Computed values

As measured, unstrained Si3N4 (P63/m) has a volume of 10.39 Å³/atom (150 K, diffraction). GFN1-xTB (tight binding) gives willemite-II Si3N4 (+1% isotropic strain within the (001) plane) a volume of 11 Å³/atom.
In experiments on LaFeO3 (Pnma), the volume is 12.14 Å³/atom (275 K, diffraction). MACE-MPA-0 (machine-learned potential) predicts that cubic LaFeO3 [Pm-3m] has a volume of 12 Å³/atom.
rVV10+SOC gives CePtSi [I41md] (at 3 GPa) a volume of 21 Å³/atom.
Experiment gives unstrained TaS2 (Fmm2) a volume of 35.06 Å³/atom (diffraction). r²SCAN+D3(BJ) predicts that 3R-TaS2 (+1% isotropic strain within the (0001) plane) has a volume of 20 Å³/atom.